Calculated properties

crystal, symmetry, case, lab value, method, remark, result
Rh2ZnAl, Fm-3m, "+2% uniaxial strain along [001], other dimensions held", -, HISS, without LO-TO splitting, highest-frequency Γ mode without LO–TO splitting 296 cm^-1
RbMgAuTe₂, #67, -, -, PBEsol, -, bulk modulus B0 18 GPa
NbVCu₈, #65, -, -, HSE06, -, formation enthalpy 0.1 eV per atom
TaO₂F, #74, -, -, PBEsol, without LO-TO splitting, highest-frequency Γ mode without LO–TO splitting 1032 cm^-1
MgHfIrRh, #216, -, -, r²SCAN, -, electronic DOS in a window of about ±0.2 eV centered on the Fermi energy 0.175 states/eV per atom; mean magnitude of the group velocity on the Fermi surface 4.444 10⁵ m/s; direction-averaged Drude plasma frequency 2.318 eV; (ρλ)_avg over directions 53.20 10⁻¹⁶ Ω m²
Zn₂Hg₄Se₅Te, #156, -, -, LDA, doubtful: it includes the strain energy of another functional's geometry, formation enthalpy -0.3 eV per atom
ordered Hf₀.₇₅Zr₀.₂₅Se₂, #164, -, -, rVV10, -, average volume per atom 26 Å³/atom
Au2SnSb, R-3m, +1.5% biaxial strain in the (11-20) plane, -, rMS-RPBEl, -, calculated Eg 0.0 eV
K₃Ta₂BiO₉, #164, "(0001) biaxial strain, ε∥ = +2.25%, ε⊥ = 0", -, r²SCAN, doubtful: two programs disagree under PBEsol, strain energy Es 16.37 meV atom⁻¹
MoN2, P63/mmc, at 2.5 GPa, -, DD-RSH-CAM, -, calculated Eg 1.4 eV
Ba4Ag2AsP, P2/m, -, -, HSE06, -, calculated Eg 1.1 eV
SnO, #31, -, "SnO (P4/nmm): volume = 18.13 Å³/atom (296 K, diffraction)", r²SCAN+rVV10, -, average volume per atom 19 Å³/atom
Sr₄Ir₄AlSnSi₂, #107, -, -, HSE06, -, average volume per atom 24 Å³/atom
GaGe₂Sb, #122, pressurized to 1.5 GPa, -, MACE-MPA-0 (machine-learned potential), -, lowest optical phonon frequency at Γ (imaginary shown as negative) 41.56 cm^-1
RhCo3Pt2, P2/m, -, -, r²SCAN, -, total magnetic moment per atom 1.4 μB/atom
CuZrSn, #186, -, -, r²SCAN, -, formation enthalpy -0.4 eV per atom
BP, P-6m2, -2% uniaxial strain along [1-100], unstrained BP (F-43m): volume = 11.77 Å³/atom (diffraction), GFN1-xTB (tight binding), -, average volume per atom 16 Å³/atom
Fe₂PdAl₃, #164, -, -, r²SCAN+SOC, -, electronic DOS in a window of about ±0.4 eV centered on the Fermi energy 0.488 states/eV per atom; enthalpy of mixing ΔH_mix from the Pm3̄m end members FeAl and PdAl -10.10 meV atom⁻¹
2H-TaTe2, P63/mmc, -, TaTe2 (C2/m): density = 9.4 g/cm³, r²SCAN+rVV10, -, density 8.910 g/cm^3; mean NN distance 2.794 Å; length of lattice vector a 3.690 Å; average Ta-site bond length (6 nearest neighbors) 2.794 Å
Zn₂FeH₆, #225, -, -, PBEsol, -, G_VRH 34.46 GPa; Hill-averaged Young's modulus 93.55 GPa; elastic modulus C11 159.3 GPa; elastic modulus C12 84.18 GPa; elastic modulus C44 32.54 GPa
CuNCO, #11, -, -, r²SCAN+D3(BJ), -, average electron effective mass 1.47 m0
KSrHf₂O₆, #123, -, -, HSE06, without LO-TO splitting, highest-frequency Γ mode without LO–TO splitting 777 cm^-1
NbCu, P4/mmm, -, -, PET-MAD-S 1.6 (machine-learned potential), -, "G_VRH 50.30 GPa; Hill-averaged Young's modulus 136.5 GPa; ν (Hill average) 0.357; speed of sound (longitudinal, polycrystalline) 5.053 km/s; polycrystalline transverse sound velocity 2.385 km/s; θD^el 326.3 K"
WAu₅, #65, -, -, PET-OMAD-S (machine-learned potential), -, formation enthalpy 0.3 eV per atom